Formula	Space group	Case	Functional	Remark	Result	measured
double perovskite Sr2CdWO6(101) surface	P21/c, no. 14	-	DFT-r2SCAN	perhaps lowered by a distortion	γ_surf 1.13 J m-2	-
Ca2CuAlO4	P4/mmm, no. 123	-	DFT-r2SCAN	-	volume 12.6 Å³/atom	-
Li3CaLuSiN4	C2/m, no. 12	-	DFT-HSE06	-	theoretical lowest direct bandgap 2.54 eV; bandgap calculated with spin–orbit coupling (SOC) 2.43 eV	-
Ti7F27(001) surface	P1, no. 1	-	r2SCAN+U+rVV10	-	γ_surf 0.10 J m-2	-
TaSbO5	Cc	(110) surface	DFT-r2SCAN	-	γ_surf 1.33 J m-2	-
Mn3MoO6	R3, no. 146	-	DFT-HSE06	-	volume 11.4 Å³/atom	-
K7Sc15S18	P31m, no. 157	-	r2SCAN+rVV10	the magnetic order is undecided	maximum local moment m_max 0.12 Bohr magnetons; magnetization 0.00 T; modulus of the electron spin polarization P(EF) 2 %	-
BaZr(BO3)2	R-3, no. 148	-	DFT-HSE06	-	formation energy per atom -3.07 eV/atom	-
Ba13Ta16O48	P-6m2, no. 187	-	DFT-r2SCAN	-	volume 15.1 Å³/atom	-
Cu2NiSn	Pmmn, no. 59	-	DFT-r2SCAN	-	volume 13.4 Å³/atom	Cu2NiSn (Fm-3m): volume 13.26 Å³/atom (diffraction)
MgBeS2	I-42d, no. 122	-	DFT-r2SCAN	-	theoretical lowest direct bandgap 3.66 eV	-
calcite-type AlBO3	-	-	DFT-r2SCAN	-	formation energy per atom -2.96 eV/atom	-